Computed values

Calculations on SnGe₃Se₄ (C2/m) with PET-OMAD-S (machine-learned potential) yield a heat of formation of -0.3 eV/atom.
With PET-OMat-S (machine-learned potential), we obtain for HfTiV₂O₈ (hafnium titanium vanadium oxide) (Imm2) (+1.6% biaxial strain in the (001) plane) an E_strain of 5.782 meV/atom and an average in-plane stress (σxx + σyy)/2 (tensile > 0) of 4.728 GPa.
With PBEsol, we obtain for Ti₃PtGe₄ (titanium platinum germanide) (Pm) a volume of 16 Å^3/atom.
Calculations on Pb2CuO2Br (R-3m) with r2SCANh yield a calculated lowest direct band-gap energy E_dir of 2.794 eV.
Calculations on Ga4O4TeSe (Cmmm) with r2SCAN yield a volume of 14 Å^3/atom.
Calculations on Ta₅WC₆ (tantalum tungsten carbide) (C2/m) with r2SCAN yield a calculated bandgap energy of 0.0 eV.
Calculations on PbGe3 (Cm) with PBE+SOC (remark: doubtful: it includes the strain energy of another functional's geometry) yield a heat of formation of 0.2 eV/atom.
Calculations on ScTaMo₂ intermetallic (P2/m) with PBE yield a heat of formation of 0.1 eV/atom.
With SCAN, we obtain for GeSi₃ (R3m) a volume of 21 Å^3/atom.
With GFN1-xTB (tight binding), we obtain for titanium (Im3̄m) a volume of 18 Å^3/atom. In the lab, it shows a volume of 17.68 Å³/atom (298 K, diffraction).
With r2SCAN, we obtain for TaWN₂ (tantalum tungsten nitride) (P4/mmm) a volume of 10 Å^3/atom.
With PBE+U, we obtain for AgFeSiO4 (Pnma) an a of 10.57 Å, a b-axis lattice constant of 6.117 Å and a unit-cell edge length c of 5.141 Å.